Calculated properties

Compound	Space group	Case	Theory	Valence band maximum below the vacuum level [eV]	experiment
(0001) 1T-zirconium disulphide surface	-	-	rev-vdW-DF2	6.55	ZrS2 (P-3m1): ionisation energy = 6.9 eV (single crystal, (001) face, photoemission threshold)
BaBeS2	C2/c	(010) surface	r2SCAN+rVV10	4.15	-
barium dihydroxide (Ba(OH)2)	C2, No. 5	(101) slab	r2SCAN+rVV10	4.89	-
BaAgAs	P63/mmc	(10-12) surface	DFT-r2SCAN	3.18	-
calcium diiodide (CaI2)	P-3m1, No. 164	(0001) slab	r2SCAN+rVV10	7.00	-
nickel disulphide (NiS2)	Pnnm, No. 58	(101) slab	DFT-r2SCAN	5.14	-
(100) rock-salt baria surface	-	-	r2SCAN+rVV10	3.23	BaO (Fm-3m): ionisation energy = 5 eV (photoemission threshold)
(100) K3ScAs2 surface	Ibam, No. 72	-	r2SCAN+rVV10	2.06	-
rhodium bromide (RhBr3)	C2/m, No. 12	(001) slab	r2SCAN+rVV10	6.34	-
NaTl3OBr2	Imm2	(010) surface	rev-vdW-DF2	4.87	-
thorium oxide sulfide (ThOS)	P4/nmm, No. 129	(001) slab	DFT-r2SCAN	6.66	-
K2PdO2	Immm	(001) surface	r2SCAN+rVV10	1.35	-
(112) orthorhombic lanthanum gallium oxide surface	-	-	DFT-r2SCAN	6.40	-
(010) wurtzite-derived beryllium silicon nitride surface	-	-	r2SCAN+rVV10	6.63	-
LaAlN2	I-42d	(110) surface	r2SCAN+rVV10	3.38	-
Tl2MgF4	I4/mmm	(001) surface	r2SCAN+rVV10	6.10	-
(0001) Gd2ScC2I surface	P-3m1, No. 164	-	DFT-r2SCAN	4.88	-
(10-10) NaSnN surface	P63mc, No. 186	-	r2SCAN+rVV10	3.08	-
titanium nitride fluoride (TiNF)	R-3m, No. 166	(0001) slab	r2SCAN+D4	7.50	-
(01-15) Ba2PbB6O12 surface	R-3, No. 148	-	r2SCAN+rVV10	5.61	-
scandium oxysulphide (Sc2O2S)	P63/mmc, No. 194	(10-10) slab	DFT-r2SCAN	5.99	-
(110) chalcopyrite CuBS2 surface	-	-	DFT-r2SCAN	5.54	-
zinc thioindate (ZnIn2S4)	P21/m, No. 11	(001) slab	r2SCAN+rVV10	7.06	-
(01-12) ScAlCO surface	R-3m, No. 166	-	DFT-r2SCAN	3.59	-